Calculated properties

r2SCAN run on D023 MnPd3 (I4/mmm), (114) surface finished: surface energy σ = 1.51 J m-2
PBEsol run on HfFeSi (Pnma) finished: mass per unit volume = 10.28 g/cm³, decomposition energy ΔE_d (compound minus competing phases) = -55 meV atom⁻¹, DOS at the Fermi level = 0.37 per eV per atom
r2SCANh run on Ga1 Lu7 O32 Ta8 (C2) finished: theoretical bandgap = 5.56 eV
r2SCAN run on As1 Be1 Li1 (P4/nmm) finished: mass per unit volume = 3.49 g/cm³, decomposition energy ΔE_d (compound minus competing phases) = -113 meV atom⁻¹, atomisation energy per atom = 3.33 eV/atom; vs experiment: density = 3.41 g/cm³ (ZrSiS type, single crystal)
r2SCAN run on Cs2 F5 Sm1 (Pnma) finished: separation between the STH level and the top of the valence band = 4.61 eV, E_ST (hole) = 1.76 eV, activation energy for hole hopping = 0.336 eV
r2SCAN+rVV10 run on In4 S3 (Pnnm) finished: B_0 = 36 GPa
the study of adsorption in BEEF-vdW (on RPBE's structures) run on Ag1 Re2 Ti3 (001) surface (P4/mmm) finished: σ_BEEF-vdW(ΔE_ads(O)) = 0.29 eV, standard deviation σ_BEEF of the binding energy of adsorbed OOH = 0.33 eV, BEEF-vdW error estimate for the adsorption energy of O relative to that of OOH = 0.21 eV
r2SCAN run on Li32 Mn1 O64 Ta31 (P-6m2) (remark: the magnetic order is undecided) finished: maximum atomic magnetic moment μ_max = 3.45 μ_B, magnetisation μ_0M = 0.02 T
r2SCAN run on Hf1 O1 Zr4 (C2/c), point defect O_{i} finished: E_b of one added O atom = 5.96 eV, lattice volume expansion due to a single oxygen interstitial = 0.9 Å3, ΔM_tot of the cell on adding one O atom = 0.00 μ_B
a search for surface states (r2SCAN+rVV10) run on chalcopyrite AgGaTe2 (remark: may differ on a face or cut of like energy) finished: theoretical in-gap extent of unoccupied surface states below the bulk CBM = 0.00 eV, theoretical extension of filled surface states into the gap from the valence band edge = 0.00 eV, theoretical energy range of the band gap covered by surface states = 0.00 eV
r2SCAN run on BaO (F-43m) finished: formation enthalpy = -2.66 eV/atom; vs experiment: BaO (Fm-3m): formation enthalpy = -548 kJ/mol (quoted experimental value)
r2SCAN run on In1 N2 Sc3 (P63/mmc), point defect S_{i} (remark: with one N atom pushed out of its site) finished: lattice volume expansion due to a single sulfur interstitial = 24.0 Å3
r2SCAN+rVV10 run on Se5 Ta1 (Cmcm) finished: mass per unit volume = 6.42 g/cm³, decomposition energy ΔE_d (compound minus competing phases) = 74 meV atom⁻¹, atomisation energy per atom = 4.08 eV/atom, DOS at the Fermi level = 0.24 per eV per atom
r2SCAN run on Ge15 O48 Re1 Sn8 (P1) (remark: the magnetic order is undecided) finished: maximum atomic magnetic moment μ_max = 0.44 μ_B, magnetisation μ_0M = 0.01 T, min(E_non-FM) − E_FM = 0.0 meV per magnetic atom
r2SCAN run on chalcopyrite AgAlS2 finished: mass per unit volume = 3.90 g/cm³, decomposition energy ΔE_d (compound minus competing phases) = -80 meV atom⁻¹, atomisation energy per atom = 4.00 eV/atom; vs experiment: density = 3.94 g/cm³ (chalcopyrite)
r2SCAN run on Sb1 Sc1 Zr2 (211) surface (P42/mmc) finished: workfunction = 3.34 eV
r2SCAN+rVV10 run on BiGaS3 (P21/c) finished: mass per unit volume = 4.96 g/cm³, decomposition energy ΔE_d (compound minus competing phases) = 31 meV atom⁻¹, atomisation energy per atom = 3.57 eV/atom
r2SCAN+rVV10 run on InAsTe3 (P21/m) finished: formation enthalpy = -0.19 eV/atom
r2SCAN run on Ge1 Ni2 Sc1 (P63/mmc) finished: formation enthalpy = -0.64 eV/atom
r2SCAN run on Mo1 Pd2 (001) surface (Immm) finished: surface energy σ = 2.28 J m-2
r2SCAN run on As5 Sc6 Se1 (10-1) surface (C2/m) finished: surface energy σ = 0.70 J m-2
r2SCAN run on C4 Hf3 Zr1 (Pm-3m) finished: cell volume per atom = 12.6 A^3/atom
r2SCAN run on Mo5 Ta7 (P4/mmm) finished: formation enthalpy = -0.18 eV/atom
HSE06 run on Ge4Te3S (Pmn21) finished: theoretical bandgap = 0.81 eV